Calculations on HfTiO4 (hafnium titanate) [No. 113] (-1% axial strain in the [100] direction) with PBE yield an average volume per atom of 12 Å3/atom.

Calculations on wurtzite LiBr [P63mc] with MACE-MPA-0 (machine-learned potential) yield an average volume per atom of 26 Å3/atom. Measurements on LiBr (Fm-3m) find a volume of 20.81 Å³/atom (diffraction).

With PBE, we obtain for MnSnN2 [No. 12] (+2.4% equibiaxial strain in (010), other strain components zero) an average nearest-neighbour interatomic distance of 2.295 angstrom, a shortest N–X distance (X in the first shell) of 2.272 angstrom and a largest N–ligand distance in the first coordination shell of 2.366 angstrom.

With PBE+D3(BJ), we obtain for PbHgSSe [No. 187] a ρ of 6.787 g/cm³, an average nearest-neighbour interatomic distance of 2.741 angstrom, a length of lattice vector a of 4.770 angstrom, a lattice constant c of 12.89 angstrom and a Hg-site bond length averaged over the 4 nearest neighbours of 2.751 angstrom.

Calculations on Mn5Si3 [P63/mcm] (+2% uniaxial strain along [11-20]) with PBEsol yield a density of states N(E) averaged over approximately EF ± 0.4 eV of 1.181 states/eV per atom, an E(ε) − E(0) of 4.881 meV/atom and a uniaxial normal stress (compression negative) of 7.384 GPa.

With PBE+D3(BJ), we obtain for HfSSe [No. 164] a calculated smallest direct gap of 1.521 eV.

Calculations on ScHfCu2 [P4/mmm] (-0.5% uniaxial strain along [100]) with PBE yield an average volume per atom of 17 Å3/atom.

With PBE, we obtain for HfZr [No. 65] a lowest zone-center optical phonon frequency (negative if imaginary) of -64.00 cm^-1.

Calculations on CaZnCo2Al8 [Cmmm] with MACE-MPA-0 (machine-learned potential) yield an average volume per atom of 17 Å3/atom.

Calculations on Nb2Ta3Ru3 [R-3m] with BLYP yield a density of states N(E) averaged over approximately EF ± 0.2 eV of 1.040 states/eV per atom.

With HSE06@PBE, we obtain for Sn7CdO8 [No. 8] (remark: doubtful: the step to a band edge, which was taken from another method's bands, may not hold here) a calculated band gap Eg of 0.7 eV.

With PBEsol, we obtain for ilmenite-type manganese metastannate (sheared by +2.25% between the [11-20] and [0001] axes) (remark: not the ground state; doubtful) a density of states N(E) averaged over approximately EF ± 0.2 eV of 0.037 states/eV per atom and a spin polarization near EF of 86.10 %.